First-principles data

At the SevenNet-0 (machine-learned potential) level, Ni2CuSn in Amm2 (remark: without LO-TO splitting) shows a highest Γ-point phonon frequency of 232 1/cm. At the hybrid DFT (HSE06) level, antiperovskite Ca3SnO in Pm-3m (-1.5% uniaxial strain along [111]) shows a V/N of 22 A^3/atom. When unstrained Ca3SnO (Pm-3m) is measured, the volume is 22.59 Å³/atom (diffraction). According to r2SCAN-L, ZrCu4Zn in F-43m has an electronic density of states near the Fermi level (within about 0.2 eV) of 0.284 states/eV per atom. According to DFT-LDA, trigonal NbS<sub>7</sub>TeW<sub>3</sub> in P3m1, No. 156 (remark: doubtful: it includes the strain energy of another functional's geometry) has a formation energy of -0.9 eV per atom.